First-principles data

RuMn in Pm-3m was studied in GGA-PBE, where its average volume per atom equals 13.4 Å3/atom.

Within GGA-PBE, Mg5ZnO6 in C2/m ((010) biaxial strain, ε = -0.75%) is found to have a maximum distance from O to its first-shell neighbors of 2.159 Å and a strain perpendicular to the (010) plane of 0.371 %.

Within rev-vdW-DF2, MoSeTe in P-6m2 is found to have a formation energy of -0.44 eV per atom.

ordered Si0.5Ge0.5 in R3 was studied in PET-MAD-S 1.6 (machine-learned potential), where its single-crystal elastic constant C44 equals 54.37 GPa, its Poisson's ratio from the Hill-averaged bulk and shear moduli equals 0.195, its hardness (Vickers, empirical estimate) equals 8.117 GPa, its longitudinal sound velocity v_l (polycrystalline) equals 5.738 km/s, its aggregate shear-wave velocity V_S equals 3.533 km/s and its Debye temperature derived from elastic moduli equals 431.8 K.

Within GGA-PBEsol, rocksalt InTe (-3.6% (001) biaxial strain, out-of-plane dimension fixed) is found to have a calculated band gap E_g of 0.00 eV. When unstrained InTe (I4/mcm) is measured, the band gap is 0.22 eV (polycrystal, optical absorption).

Within SCAN, Fe5Rh4Ir in P4/m is found to have a density of electronic states g(E) within roughly 0.2 eV on either side of the Fermi level of 0.815 states/eV per atom, an electron spin polarization in an energy window around E_F of -79.76 % and a largest local spin magnetic moment μ_spin of 3.411 μ_B.

Within PBE+D3(BJ), cubic BaCl2 (uniaxial strain ∥ [001]: +1.5%) is found to have an electron band mass of 0.36 m0.

Within GGA-PBEsol, Sc2AgCuCl8 in P-4 ((110) biaxial strain, ε = +3%) is found to have an energy difference ΔE with respect to the unstrained lattice of 1.481 meV atom⁻¹ and an average in-plane stress (σ_xx + σ_yy)/2 (tensile > 0) of 0.359 GPa.

Within GGA-PBE, WC-type HfN is found to have a DOS at E_F of 0.888 states/eV per atom and a relative energy vs. the P63/mmc polymorph of 384.6 meV atom⁻¹.

Within GGA-PBEsol, K3NbO8 in I-42m (+3.6% (100) biaxial strain, out-of-plane dimension fixed) is found to have an energy difference ΔE with respect to the unstrained lattice of 7.385 meV atom⁻¹ and an average in-plane stress (σ_xx + σ_yy)/2 (tensile > 0) of 2.235 GPa.

Within revPBE, RuNbN2 in Pmm2 is found to have a density of electronic states g(E) within roughly 0.2 eV on either side of the Fermi level of 0.499 states/eV per atom and a mean Fermi velocity ⟨v_F⟩ of 3.484 10⁵ m/s.

ordered Sn0.5Ge0.5 in R-3m ((0001) biaxial strain, ε = -1.5%) was studied in GGA-PBEsol, where its calculated band gap E_g equals 0.00 eV.

Al2AsP in P3m1 (P3m1 order with 33% unlike pairs) was studied in LDA, where its relative energy vs. the P3m1 ordering with 17% heteroatomic pairs equals 0.035 meV atom⁻¹.

Within PBE+D3(BJ), Pt3TeSe5 in Cm is found to have a density of electronic states g(E) within roughly 0.2 eV on either side of the Fermi level of 0.283 states/eV per atom.

Within HSEsol, YAlN2 in P4/mmm is found to have a calculated minimum direct band gap of 1.575 eV.

GeGa2Te4 in I-4m2 (lattice parameters set to GeSb2Te4 values) was studied in GGA-PBEsol, where its density of electronic states g(E) within roughly 0.2 eV on either side of the Fermi level equals 0.642 states/eV per atom.

Within GGA-PBE, CuZr in Cm is found to have a unit-cell edge length a of 6.537 Å, a lattice parameter b of 8.280 Å, a cell parameter along the c axis of 5.367 Å, a density of 7.302 g/cm^3, an avg. NN distance r_NN of 2.651 Å and a β (conventional cell) of 104.2 °. Experiment gives CuZr (amorphous, metallic glass) a density of 7.33 g/cm³.

Within LDA, SnGeSTe in Cm (-3% uniaxial strain along [010]) is found to have a calculated band gap E_g of 0.27 eV.

CdSnSeTe in Pmm2 (on the lattice of CdZnSeTe) was studied in rSCAN, where its density of electronic states g(E) within roughly 0.2 eV on either side of the Fermi level equals 0.239 states/eV per atom and its mean Fermi velocity ⟨v_F⟩ equals 4.517 10⁵ m/s.

NaCl-type NaBr was studied in HSE06@PBE, where its calculated band gap E_g equals 5.15 eV. In experiments on NaBr (Fm-3m), the band gap is 7.5 eV (rock-salt, approximate).

Zn3SeTe2 in C2/m was studied in PET-MAD-S 1.6 (machine-learned potential) (remark: without LO-TO splitting), where its highest optical phonon frequency at Γ equals 177 1/cm.

Within PET-OMAD-S+D3(BJ) (machine-learned potential), WMo3S6Se2 in Cm (+4.5% biaxial strain in the (100) plane) is found to have an energy difference ΔE with respect to the unstrained lattice of 55.54 meV atom⁻¹ and an average in-plane stress (σ_xx + σ_yy)/2 (tensile > 0) of 10.98 GPa.

TaW3N4 in Amm2 ((001) biaxial strain, ε = -1%) was studied in GGA-PBE, where its unit-cell edge length a equals 2.865 Å, its lattice parameter b equals 5.745 Å, its cell parameter along the c axis equals 10.09 Å, its density equals 15.77 g/cm^3, its avg. NN distance r_NN equals 2.195 Å and its minimum first-shell coordination distance d_min of N equals 2.188 Å.

VC in Fm-3m (lattice parameters set to TiC values) was studied in GGA-PBEsol, where its bulk modulus B_0 equals 189 GPa.

Within GGA-PBE, ErNbO4 in Cmmm is found to have a unit-cell edge length a of 6.960 Å, a lattice parameter b of 7.168 Å, a cell parameter along the c axis of 3.226 Å, a density of 6.688 g/cm^3 and an avg. NN distance r_NN of 2.033 Å.

Within GGA-PBEsol, HfPbSi2O8 in I-4m2 is found to have an average volume per atom of 11.2 Å3/atom.

Within GGA-PBEsol, ordered In0.5Ga0.5S in P4/mmm is found to have a formation energy of -0.50 eV per atom.

Within r²SCAN, PdTe2 in P-3m1 (under 2 GPa pressure) is found to have an average volume per atom of 24.2 Å3/atom. As measured, PdTe2 (P-3m1) at ambient pressure has a volume of 23.90 Å³/atom (113 K, diffraction).

Within GGA-PBEsol, CsSnBr2I in Amm2 (-2% uniaxial strain along [001]) is found to have a calculated band gap E_g of 0.00 eV. In the lab, unstrained CsSnBr2I (alloy, Pm-3m) shows a band gap of 1.65 eV (optical absorption onset).

Within GGA-PBE, GaInO3 in P63/mmc (remark: without LO-TO splitting) is found to have a highest optical phonon frequency at Γ of 626 1/cm.

Within PBE0@PBE, Sn2O3H2 in R-3 (remark: doubtful: the cells may differ in a second way, such as a distortion that only some of them made, so their differences needn't come from the stated change) is found to have a calculated band gap E_g of 3.29 eV.

Within GGA-PBE, TiSnS4 in Imma (+1% [010] uniaxial strain, lateral dimensions fixed) is found to have an avg. NN distance r_NN of 2.484 Å, a minimum first-shell coordination distance d_min of Ti of 2.444 Å and a maximum distance from Ti to its first-shell neighbors of 2.495 Å.